Simulation summary

1. Pb$_{3}$ZnSTe$_{3}$ (R3m): DFT-LDA theoretical band gap 0.7 eV
2. CuC$_{2}$N$_{2}$O$_{2}$ (P$\bar{1}$): r2SCAN+D3(BJ) (remark: not the ground state) formation energy -0.3 eV per atom
3. CoPd$_{3}$ (P4/mmm), +2% biaxial strain parallel to (001), zero out-of-plane strain: GGA-PBEsol net magnetic moment 0.7 μB per atom [experiment: unstrained CoPd3 (alloy, Fm-3m): saturation moment per atom 0.85 μB (magnetic induction)]
4. Cs$_{2}$K$_{2}$OI$_{2}$ (I4/mmm): r2SCAN+D3(BJ) volume 39 Å³ per atom